DFT results

According to MACE-MPA-0 (machine-learned potential), CuInO (R3̄m, rhombohedral) (remark: doubtful: it relaxed to a cell whose proportions differ from the given one's by over 8%; without LO-TO splitting) has a highest-frequency Γ mode without LO–TO splitting of 647 1/cm. According to GGA-PBEsol, Sn2HfO4 (P42/mbc) (remark: without LO-TO splitting) has a highest-frequency Γ mode without LO–TO splitting of 645 1/cm. At the GGA-PBEsol level, AlW₆Ti (R3̄m, rhombohedral) (remark: without LO-TO splitting) shows a highest-frequency Γ mode without LO–TO splitting of 317 1/cm. According to PET-MAD-S 1.6 (machine-learned potential), Al₂HfF₈ (C2/m, monoclinic) (remark: without LO-TO splitting) has a highest-frequency Γ mode without LO–TO splitting of 646 1/cm. According to MACE-MPA-0 (machine-learned potential), AlZn₂Cu₅ (I4/mmm, tetragonal) (remark: without LO-TO splitting) has a highest-frequency Γ mode without LO–TO splitting of 276 1/cm. At the PET-OMat-S (machine-learned potential) level, V4CoSe8 (C2/m) (remark: without LO-TO splitting) shows a highest-frequency Γ mode without LO–TO splitting of 333 1/cm. According to r2SCAN+D3(BJ), Ga₂TeSe (P6₃mc, hexagonal) (remark: without LO-TO splitting) has a highest-frequency Γ mode without LO–TO splitting of 299 1/cm. According to PET-OMat-S (machine-learned potential), HgBe3S3Se (Pmm2) (remark: without LO-TO splitting) has a highest-frequency Γ mode without LO–TO splitting of 600 1/cm. According to MACE-MPA-0 (machine-learned potential), SrMnNiAs2 (I-4m2) (remark: doubtful: it relaxed to a cell whose proportions differ from the given one's by over 8%; without LO-TO splitting) has a highest-frequency Γ mode without LO–TO splitting of 224 1/cm. At the HISS level, Al₂Au₂Cd₂Sr (R3̄m, rhombohedral) (remark: without LO-TO splitting) shows a highest-frequency Γ mode without LO–TO splitting of 271 1/cm. According to MACE-MPA-0 (machine-learned potential), AuSrO₂ (R3̄m, rhombohedral) (remark: without LO-TO splitting) has a highest-frequency Γ mode without LO–TO splitting of 554 1/cm. According to r2SCAN+D3(BJ), C5H5ClIAs (P21/m) (at 1 GPa) (remark: without LO-TO splitting) has a highest-frequency Γ mode without LO–TO splitting of 3195 1/cm. At the GGA-PBEsol level, Ir₂MoCd (P4/mmm, tetragonal) (remark: without LO-TO splitting) shows a highest-frequency Γ mode without LO–TO splitting of 238 1/cm. At the PET-OMat-S (machine-learned potential) level, Pd2Cd (P63/mmc) (remark: without LO-TO splitting) shows a highest-frequency Γ mode without LO–TO splitting of 189 1/cm. According to r²SCAN, Hf₅Ta₄ (P3̄m1, trigonal) (remark: without LO-TO splitting) has a highest-frequency Γ mode without LO–TO splitting of 168 1/cm. At the HSE06+D3(BJ) level, OsO₂F₄ (P6₁, hexagonal) (biaxial ε∥ = +1.5%, (0001) plane) (remark: without LO-TO splitting) shows a highest-frequency Γ mode without LO–TO splitting of 1072 1/cm. At the DFT-LDA level, MgCaGe (P6̄2m, hexagonal) (remark: without LO-TO splitting) shows a highest-frequency Γ mode without LO–TO splitting of 292 1/cm. According to PET-OMat-S (machine-learned potential), CsAsCl₆ (F4̄3m, cubic) (remark: without LO-TO splitting) has a highest-frequency Γ mode without LO–TO splitting of 311 1/cm. According to HSE, Sr2IrGe (R3m) (remark: without LO-TO splitting) has a highest-frequency Γ mode without LO–TO splitting of 213 1/cm. At the SevenNet-l3i5 (machine-learned potential) level, LiIr₄Ca₂Si₃ (P4̄m2, tetragonal) (remark: without LO-TO splitting) shows a highest-frequency Γ mode without LO–TO splitting of 448 1/cm. According to PET-MAD-S 1.6 (machine-learned potential), Sr₄N₂FCl (R3̄m, rhombohedral) (remark: without LO-TO splitting) has a highest-frequency Γ mode without LO–TO splitting of 466 1/cm. According to PET-OMat-S+D3(BJ) (machine-learned potential), C13H10N4S5 (C2) (at 2 GPa) (remark: without LO-TO splitting) has a highest-frequency Γ mode without LO–TO splitting of 3180 1/cm. According to PET-OMat-S (machine-learned potential), NiCo₃Fe₄B₄ (Amm2, orthorhombic) (remark: without LO-TO splitting) has a highest-frequency Γ mode without LO–TO splitting of 530 1/cm. At the r2SCAN+D3(BJ) level, C28H18N2O2 (P21/c) (at 1.5 GPa) (remark: without LO-TO splitting) shows a highest-frequency Γ mode without LO–TO splitting of 3536 1/cm. When C28H18N2O2 (P21/c) at ambient pressure is measured, the highest zone-centre phonon is 3376 cm⁻¹ (powder, infrared absorption in KBr).